Computed values

With r2SCAN, we obtain for SrAlSi5 in Pnma a modulus of rigidity (G) of 54 GPa and a Young's modulus of 131 GPa.
Experimentally, GaAlO3 (alloy, R-3c) has a band gap of 6.45 eV (film, XPS energy-loss onset). Calculations on monoclinic GaAlO3 with HSE06 yield a calculated direct band gap of 5.20 eV.
With PBEsol, with the gap widened to HSE06's, we obtain for SrTi2O5 in Cmcm an ε∞ (scissor-corrected to the HSE06 gap) of 4.8 and a static dielectric constant with the band gap corrected to the HSE06 value of 72.1.
Calculations on ordered Sn0.5Ge0.5F3 in R-3 with HSE06 yield a calculated direct band gap of 6.34 eV and a calculated electronic band gap Eg with SOC included of 5.92 eV.